Computed values

r²SCAN run on hexagonal Br2H12Sr7 [P-6, hexagonal], neutral H vacancy (14-fold site), calculated in a cell of 63 atoms finished: total spin moment per cell = 1 μ_B, maximum local spin moment = 0.028 μ_B
r²SCAN run on trigonal AlIn3N3P [P3m1, trigonal] finished: electronic DOS in a window of about ±0.2 eV centered on the Fermi energy = 0.086 states/eV per atom
LDA run on B2 AlIr, Ni incorporated on the Ir sublattice, 1-in-16 replacement (remark: doubtful) finished: electronic DOS in a window of about ±0.4 eV centered on the Fermi energy = 0.299 states/eV per atom
PET-OMAD-S (machine-learned potential) run on C15 ZrCo2 [Fd-3m], Y substituting for Zr, 1 in 8 finished: substitutional energy = 0.66 eV
GGA-PBEsol run on tetragonal AlIn2Zr3 [P4/mmm, tetragonal] finished: electronic DOS in a window of about ±0.4 eV centered on the Fermi energy = 0.704 states/eV per atom, VRH shear modulus G = 51.59 GPa, VRH Young's modulus = 133.2 GPa, elastic tensor component C11 = 165.4 GPa, elastic tensor component C12 = 70.86 GPa, elastic tensor component C13 = 82.99 GPa
r²SCAN run on monoclinic Ag3CsSe2 [C2/m, monoclinic] finished: cell volume per atom = 26.5 Å^3/atom [expt.: volume 26.02 Å³/atom (diffraction)]
GGA-PBEsol run on Cs2SiH6 [Fm-3m], neutral H interstitial, 36-atom cell finished: total spin moment per cell = 0.938 μ_B, maximum local spin moment = 0.039 μ_B
HSEsol run on trigonal CdHgMg2Se4 [P3m1, trigonal], (11-20) face, 10.7-Å-thick slab finished: CBM depth below vacuum = 4.10 eV
HSE run on monoclinic AlAs3BGa [Pm, monoclinic], Si incorporated on the Ga sublattice (site 1 of 2), 1-in-4 replacement finished: calculated largest gap near E_F = 1.228 eV, calculated electronic gap between occupied and empty levels = 0.000 eV
r2SCANh run on monoclinic La2NiO6Pt [C2/m, monoclinic], Al incorporated on the Ni sublattice, 1-in-4 replacement (remark: not the ground state; doubtful: the k-mesh, or the interpolation on it, may be too coarse) finished: calculated electronic gap between occupied and empty levels = 0.333 eV
LDA run on monoclinic ordered CdSe0.75Te0.25 [Pm, monoclinic], Cl incorporated on the Se sublattice (site 3 of 3), 1-in-12 replacement (remark: doubtful: it includes the strain energy of another functional's geometry) finished: substitutional energy = 0.15 eV
r²SCAN run on orthorhombic AuBaS3Sc [Cmcm, orthorhombic], (110) face, 3.8-Å-thick slab finished: ionisation energy = 5.07 eV
r²SCAN run on hexagonal HfMoN2 [P-6m2, hexagonal], neutral N on the Hf site, calculated in a cell of 32 atoms finished: electronic DOS in a window of about ±0.4 eV centered on the Fermi energy = 0.470 states/eV per atom
r²SCAN run on InAl5PAs5 [Cm] finished: calculated band gap = 1.80 eV
GGA-PBEsol run on TlMnAlF6 [P312], neutral Al interstitial, 27-atom cell, from the pure elements (remark: doubtful: the cell isn't fully relaxed) finished: E_form = 2.27 eV
HSE run on MoO3-II [P2_1/m, monoclinic], P incorporated on the Mo sublattice, 1-in-8 replacement finished: calculated largest gap near E_F = 2.327 eV, calculated electronic gap between occupied and empty levels = 2.327 eV, total spin moment per cell = 1 μ_B, maximum local spin moment = 0.653 μ_B [expt.: undoped MoO3 (orthorhombic layered, Pnma): band gap 3.0 eV]